Simulation summary

formula  space group  measured  functional  remark  result
TaPbS3  Pma2, #28  -  r2SCAN+rVV10  the magnetic order is undecided  largest atomic moment 0.10 μB; magnetisation 0.01 T; size of the spin polarisation at Fermi level 2 %; lead of parallel spins over the best other order 3 meV per magnetic atom
Tl4CsI5  I4/m, #87  -  r2SCAN+rVV10  -  calculated band gap 2.84 eV
cristobalite-type BAsO4  I-4  volume = 11.26 Å³/atom (diffraction)  r2SCAN meta-GGA  -  volume 11.4 Å³ per atom
VK3O4  Pmn2_1, #31  VK3O4 (I-42m): volume = 17.82 Å³/atom (diffraction)  r2SCAN meta-GGA  -  volume 20.1 Å³ per atom
davemaoite (CaSiO3)  Pm-3m, #221  -  HSE06 hybrid DFT  -  calculated band gap 5.85 eV
WNiO4  P4_2/m, #84  WNiO4 (wolframite, P2/c): band gap = 2.97 eV  GGA-PBE  -  calculated band gap 0.54 eV
MgP4  P4_12_12, #92  -  HSE06 hybrid DFT  -  calculated band gap 2.12 eV
CoMnF6  R-3  -  r2SCAN+U  -  density 3.99 g/cm³; energy above competing phases -38 meV/atom